* CsCl-type RhHf: rev-vdW-DF2 magnetic moment 0.00 μB/atom
* Fe₂B₂O₅ in P-1, triclinic: AM05 (remark: in its own antiferromagnetic order) magnetic moment 0.00 μB/atom
* L21 AlMnCu₂: DFT (r2SCAN) magnetic moment 0.94 μB/atom [measured: net moment = 0.9 μB/atom (roughly, at 4 K, by vibrating-sample magnetometry, on single crystals)]
* A15 Nb₃Ge in Pm-3n, cubic: DFT (PBE) magnetic moment 0.00 μB/atom